Experimentally, undoped Fe3Al2Si3 (P-1) has a band gap of 0.18 eV (polycrystal, Arrhenius plot of resistivity). At the r2SCAN meta-GGA level, carbon on the silicon site (6-fold site) in Fe₃Al₂Si₃ in P1̄ (1 out of 12) shows a computed maximum bandgap in the neighbourhood of the Fermi energy of 0.354 eV and a computed E_gap (HOMO-LUMO) of 0.354 eV.
At the DFT (PBEsol) level, Pb₇S₃Se₂Te₂ in P1 shows a computed maximum bandgap in the neighbourhood of the Fermi energy of 0.279 eV and a computed E_gap (HOMO-LUMO) of 0.279 eV.
According to r2SCAN meta-GGA, Zn₇S₆Te in R3m has a computed maximum bandgap in the neighbourhood of the Fermi energy of 0.634 eV and a computed E_gap (HOMO-LUMO) of 0.634 eV.
According to r2SCAN meta-GGA, Sr₄Hf₃TiO₁₂ in P1̄ has a computed maximum bandgap in the neighbourhood of the Fermi energy of 3.189 eV and a computed E_gap (HOMO-LUMO) of 3.189 eV.
Measurements on undoped CdGeAs2 (I-42d) find a band gap of 0.53 eV. According to HSE06 hybrid DFT, yttrium on the cadmium site in chalcopyrite CdGeAs₂ (1 out of 10) has a computed maximum bandgap in the neighbourhood of the Fermi energy of 0.540 eV and a computed E_gap (HOMO-LUMO) of 0.000 eV.
Experimentally, undoped ZnS (8H, P63mc) has a band gap of 3.83 eV. According to r2SCANh, iridium on the zinc site (site 4 of 4) in 8H-ZnS (1 out of 24) has a computed maximum bandgap in the neighbourhood of the Fermi energy of 1.442 eV, a computed E_gap (HOMO-LUMO) of 1.442 eV, a net spin magnetic moment per cell of 3 μB and a maximum spin magnetic moment on a single atom of 1.622 μB.
According to DSH, HgZn₂Te₃ in Cm has a computed maximum bandgap in the neighbourhood of the Fermi energy of 1.615 eV and a computed E_gap (HOMO-LUMO) of 1.615 eV.
According to PBE0, a neutral In vacancy (site 1 of 4) in In4Ga2P5As in Cm (36-atom cell) (remark: doubtful: the moment doesn't fit the electron count, so bands are partly filled on this k-mesh) has a computed maximum bandgap in the neighbourhood of the Fermi energy of 0.392 eV, a computed E_gap (HOMO-LUMO) of 0.000 eV, a net spin magnetic moment per cell of 1.998 μB and a maximum spin magnetic moment on a single atom of 0.349 μB.
At the HSE06 hybrid DFT level, neutral selenium on the sulfur site (site 1 of 2) in ordered CdS₀.₆Se₀.₄ in C2 (supercell size: 30 atoms) shows a computed maximum bandgap in the neighbourhood of the Fermi energy of 1.792 eV and a computed E_gap (HOMO-LUMO) of 1.792 eV.
At the HSE06+D3(BJ) level, Zn substituting for Ga (next to 1 Ga, 2 Se and 1 Te) in InGa3TeSe3 in P1 (1 in 12) shows a computed maximum bandgap in the neighbourhood of the Fermi energy of 1.064 eV and a computed E_gap (HOMO-LUMO) of 0.000 eV.
At the HSE06 hybrid DFT level, magnesium on the aluminum site (next to 4 As) in In₃Al₂As₄Sb in C2 (1 out of 6) shows a computed maximum bandgap in the neighbourhood of the Fermi energy of 0.782 eV and a computed E_gap (HOMO-LUMO) of 0.000 eV.
According to HSE06 hybrid DFT, copper on the silver site in Ag₂CdGeSe₂Te₂ in C2 (1 out of 8) has a computed maximum bandgap in the neighbourhood of the Fermi energy of 0.745 eV and a computed E_gap (HOMO-LUMO) of 0.745 eV.